Calculated properties

crystal; symmetry; case; theory; remark; result; experimental value
Hf2WVO8; C2/m; -1% biaxial strain in the (001) plane; DFT (PBE); -; total magnetic moment per atom 0.25 μB/atom; -
orthorhombic CuCsO2; Cmcm, #63; (001) in-plane biaxial strain of -0.75%; DFT (PBEsol); doubtful; ε(0) 7.1; -
cubic Al3TiNi4; Im-3m, #229; -; DFT (PBEsol); -; "average DOS within approximately ±0.2 eV of the Fermi level 0.605 states/eV per atom; arithmetic mean of the Voigt and Reuss shear moduli 78.39 GPa; VRH-averaged elastic modulus E 204.6 GPa; second-order elastic constant C11 233.0 GPa; second-order elastic constant C12 145.6 GPa; second-order elastic constant C44 115.8 GPa"; -
GeSi2; P3m1; -1% uniaxial strain along [0001]; r2SCANh; -; calculated band gap 1.13 eV; -
monoclinic Sn4AgAuPd4; Pm, #6; sheared by +4.5% between the [100] and [010] axes; DFT-LDA; -; "average DOS within approximately ±0.2 eV of the Fermi level 0.343 states/eV per atom; strain-induced change in total energy 2.328 meV per atom; shear stress component 0.961 GPa"; -
BaPbSn2O6; Pmm2; -; DFT (PBE); -; first-shell Ba bond distance (max.) 3.074 Å; -
trigonal B3NPAs; P3m1, #156; -; DFT (PBEsol); -; "mass density 4.054 g/cc; mean NN distance 1.790 Å; unit-cell parameter a 3.091 Å; cell parameter along the c axis 7.542 Å; average B-site bond length (first coordination sphere) 1.869 Å"; -
MnGaAlS4; -; sheet; DFT (PBE); doubtful; work function φ 3.61 eV; -
cubic ZnMg3O4; Pm-3m, #221; sheared by +3.6% between the [001] and [110] axes; DFT (PBE); -; "lowest zone-centre optic mode frequency (negative when imaginary) 175.5 cm-1; ⟨ε_∞⟩ 3.731"; -
tetragonal Co2HfSi2; I4/mmm, #139; -; DFT-LDA; doubtful: it includes the strain energy of another functional's geometry; heat of formation -0.84 eV atom⁻¹; -
monoclinic In; C2/m, #12; -; PET-MAD-S 1.6 (machine-learned potential); doubtful: it relaxed to a cell whose proportions differ from the given one's by over 8%; highest zone-center phonon frequency of the computed cell 116.9 cm-1; -
Al2PAs; R3m; +3.6% biaxial strain in the (0001) plane; GW (G0W0@PBE); -; calculated minimum vertical band gap 2.300 eV; -
Bi3SbS6; -; sheet; PW91; doubtful: it includes the strain energy of another functional's geometry; heat of formation -0.30 eV atom⁻¹; -
orthorhombic AuNa2P; Cmcm, #63; uniaxial [001] strain of +0.5%; HSE06@PBE; -; calculated minimum vertical band gap 0.812 eV; -
Nb5C2N3; R-3m; -; PET-MAD-S 1.6 (machine-learned potential); -; second-order elastic constant C44 137.1 GPa; -
orthorhombic SnIn3; Cmmm, #65; (010) in-plane biaxial strain of -1.5%; DFT (r2SCAN); -; calculated band gap 0.00 eV; unstrained SnIn3 (I4/mmm): band gap 0 eV (a metal, no gap)
tetragonal Na5In3O4; I4/mmm, #139; -; DFT (PBE); -; "mass density 4.090 g/cc; mean NN distance 2.292 Å; unit-cell parameter a 6.875 Å; cell parameter along the c axis 8.992 Å; mean bond length between the Na site and its 2 nearest neighbours 2.414 Å"; -
hexagonal AlInP2; P-6m2, #187; -; DFT (PBEsol); doubtful; average DOS within approximately ±0.2 eV of the Fermi level 0.256 states/eV per atom; -
rhombohedral AlInPSb; R3m, #160; +2% strain along [11-20], no Poisson relaxation; DFT (PBE); without LO-TO splitting; highest phonon wavenumber at q = 0 (without LO–TO splitting) 393 cm-1; -
rutile-type MnF2; -; -; DFT (PBEsol); "not the ground state; doubtful"; lowest zone-centre optic mode frequency (negative when imaginary) 72.14 cm-1; -
Be3CdO4; I-42m; -; DFT (PBE); -; volume 9.0 Å^3/atom; -
trigonal MoHfN2; P-3m1, #164; uniaxial [1-100] strain of +2.25%; optB88-vdW; -; average DOS within approximately ±0.2 eV of the Fermi level 0.357 states/eV per atom; -
Hf2NbO6; P-3m1; -; MACE-MPA-0 (machine-learned potential); without LO-TO splitting; highest phonon wavenumber at q = 0 (without LO–TO splitting) 595 cm-1; -
tetragonal InYN2; P4/mmm, #123; uniaxial [110] strain of -2%; DFT (PBE); -; "unit-cell parameter a 3.380 Å; cell parameter along the c axis 4.841 Å; mass density 6.961 g/cc; mean NN distance 2.359 Å; d_min(Y–first shell) 2.359 Å; first-shell Y bond distance (max.) 2.420 Å"; -
ZrCo3P2; P6/mmm; -; DFT (PBE); -; heat of formation -0.73 eV atom⁻¹; -
tetragonal WGeSi; I4mm, #107; -; DFT (PBE); -; incompressibility 193 GPa; -
orthorhombic SnHfO4; Cmmm, #65; under biaxial strain of +3% in the (001) plane, other dimensions fixed; WC; -; calculated band gap 1.66 eV; -
thortveitite-type In2Si2O7; -; (001) in-plane biaxial strain of -2%; PET-MAD-S 1.6 (machine-learned potential); -; volume 11.8 Å^3/atom; unstrained In2Si2O7 (C2/m): volume 11.89 Å³/atom (300 K, diffraction)
orthorhombic Na2Si2O5; Ccc2, #37; (001) in-plane biaxial strain of -0.5%; MACE-MPA-0 (machine-learned potential); -; volume 14.1 Å^3/atom; unstrained Na2Si2O5 (P21/c): volume 13.09 Å³/atom (diffraction)
hexagonal WN; P6_3mc, #186; -; DFT (PBEsol); -; "unit-cell parameter a 2.887 Å; cell parameter along the c axis 6.399 Å; mass density 14.23 g/cc; mean NN distance 1.987 Å; d_min(W–any atom) 1.987 Å"; WN (phase not stated): density 15940 kg/m³
Zn2PCl; P-4m2; -; DFT (PBE); -; "mass density 3.173 g/cc; mean NN distance 2.462 Å; unit-cell parameter a 3.908 Å; cell parameter along the c axis 6.756 Å; mean bond length between the Zn site and its 4 nearest neighbours 2.605 Å"; -
tetragonal NbKO2S; P4mm, #99; (001) in-plane biaxial strain of +4.5%; DFT (PBE); without LO-TO splitting; highest phonon wavenumber at q = 0 (without LO–TO splitting) 456 cm-1; -